First-principles data

[GW (G0W0 from PBE)] TiSiC2 (space group P3m1), on the lattice of ZrSiC2: theoretical Eg = 1.45 eV
[DFT-r2SCAN] SrC2N2S2 (space group C2/c), -1% biaxial strain in the (001) plane: theoretical Eg = 4.23 eV
[DFT (LDA)] InGaAlAs3 (space group Imm2): theoretical Eg = 0.47 eV
[DFT-PBE] Nb3Si (space group No. 82), biaxially strained by -2.25% in the (001) plane: theoretical Eg = 0.00 eV; vs lab value: unstrained Nb3Si (Pm-3n): band gap = 0 eV (a metal, no gap)